Calculated properties

1. MgZnO2 (R3m): PET-OMat-S+D3(BJ) (machine-learned potential) volume 12.0 Å^3/atom
2. TiRuSi (I4mm): PBEsol volume 13.6 Å^3/atom; vs experiment: TiRuSi (Ima2): volume 14.16 Å³/atom (diffraction)
3. Cu2Pt3 (P-3m1): rSCAN volume 14.9 Å^3/atom
4. Sr2CuGa (R3m): HISS volume 34.6 Å^3/atom
5. Pb2CdS2Se (P3m1): PBEsol volume 24.4 Å^3/atom
6. B2 ruthenium monoaluminide (Pm-3m), -1.5% uniaxial deformation along [111]: HSE06 volume 13.0 Å^3/atom; vs experiment: unstrained RuAl (Pm-3m): volume 13.39 Å³/atom (diffraction)
7. PtS (platinum monosulfide) (P42/m), -1.5% uniaxial deformation along [110]: r2SCAN+rVV10 volume 16.9 Å^3/atom; vs experiment: unstrained PtS (P42/mmc): volume 18.36 Å³/atom (diffraction)
8. B2 NiMn (Pm-3m), +0.8% uniaxial strain along [110]: PET-OMat-S (machine-learned potential) volume 12.4 Å^3/atom; vs experiment: unstrained NiMn (Pm-3m): volume 13.23 Å³/atom (diffraction)
9. BaTcN3 (Cmcm): HISS+SOC volume 15.9 Å^3/atom
10. C3IN (P21/m), pressure: 3 GPa: rVV10 volume 17.4 Å^3/atom
11. AsSeCl (P3m1), pressure: 4 GPa: HSE06+D3 volume 21.6 Å^3/atom
12. HfZrRuN3 (P3m1): PET-OMat-S (machine-learned potential) volume 11.1 Å^3/atom
13. Ca2FeCo3Si2P2 (C2), (001) in-plane biaxial strain of +2.4%: PBEsol volume 14.5 Å^3/atom
14. KRbAg2Se2 (P4mm): r2SCAN+rVV10 volume 26.5 Å^3/atom
15. CaAuLi (Imm2): PET-OMat-S (machine-learned potential) volume 22.3 Å^3/atom
16. Y2GaSi2 (P4/mbm): HSE06 volume 20.4 Å^3/atom